Li4TeO5 (P-1) was studied in DFT (PBEsol), where its cell length a equals 5.111 Å, its length of lattice vector b equals 5.167 Å, its cell parameter along the c axis equals 7.766 Å, its density equals 4.268 g/cm^3, its mean nearest-neighbour distance equals 1.975 Å and its shortest Li–X distance (X in the first shell) equals 2.019 Å. In experiments on it, a = 5.175, b = 7.749, c = 5.098 Å (diffraction, on the paper's own axes).